Simulation summary

According to GFN1-xTB (tight binding), carbon (space group #166) (-4.5% biaxial strain in the (0001) plane) has an average volume per atom of 7.9 Å³/atom. Experimentally, unstrained C (Fd-3m) has a volume of 5.67 Å³/atom (303 K, diffraction).